Computed values

Task: estimate the TASK result for LuCr2AlO6 (R3) (in the unit cell of ScCr2AlO6).
Answer: largest spin moment on one atom 3.047 μB

Q: What does vdW-DF2 give for CsVCl3 (P63/mmc) (remark: doubtful: the run may have ended in a false, metastable or unconverged electronic or spin state)?
A: The largest spin moment on one atom is 2.107 μB.
When it is measured, the ordered moment is 1.97 μB (CsNiCl3 type, for V).

Task: estimate the DFT-LDA result for BaSrFeSbO6 (F-43m).
Answer: largest spin moment on one atom 3.898 μB

Task: estimate the HSE03 result for VSnTeS2Se (Cm).
Answer: largest spin moment on one atom 1.571 μB

Q: What does HSE give for Rb2MgMnF6 (Fm-3m) (spins alternating (001) planes)?
A: The largest spin moment on one atom is 4.647 μB.

Task: estimate the HSE06+D3(BJ) result for W3VSe8 (P-6m2) (under biaxial strain of +0.8% in the (10-10) plane).
Answer: largest spin moment on one atom 1.275 μB

Q: What does PBEsol+U give for trirutile Cr2TeO6 (FM ordering)?
A: The largest spin moment on one atom is 2.603 μB.
As measured, Cr2TeO6 (P42/mnm) has an ordered moment of 2.45 μB (powder, for Cr, 4.2 K, neutron diffraction).

Task: estimate the r²SCAN result for NiGeF4 (C2/c) (at 3 GPa).
Answer: largest spin moment on one atom 1.741 μB

Q: What does r²SCAN give for NaMnPO5 (P-1) (shear strain of +4.5% between the [001] and [010] directions)?
A: The largest spin moment on one atom is 2.606 μB, the energy relative to the unstrained cell is 2.232 meV/atom and the shear stress is 1.563 GPa.

Q: What does mBEEF give for MnC18N5H16O4 (P-1) (+3% [001] uniaxial strain)?
A: The largest spin moment on one atom is 3.671 μB.

Task: estimate the HSE result for Ba3IrO6 (C2/m) (under biaxial strain of -2.4% in the (010) plane) (remark: doubtful: two programs disagree under PBEsol).
Answer: largest spin moment on one atom 1.714 μB and energy relative to the unstrained cell 10.58 meV/atom

Q: What does TASK give for TiMoTaO6 (P-31c) (+3% uniaxial strain along [11-20])?
A: The largest spin moment on one atom is 2.586 μB.

Task: estimate the rev-vdW-DF2 result for β-oxygen (R-3m) (at 1.5 GPa).
Answer: largest spin moment on one atom 0.813 μB

Q: What does optB88-vdW give for TlNiAlF6 (P312)?
A: The largest spin moment on one atom is 1.684 μB.

Task: estimate the r2SCAN+rVV10 result for Ba2CuSi2O7 (P-421m) (at 4 GPa).
Answer: largest spin moment on one atom 0.700 μB

Task: estimate the HSE result for MnAs2O6 (P-31m) (in the unit cell of MnSb2O6).
Answer: largest spin moment on one atom 4.660 μB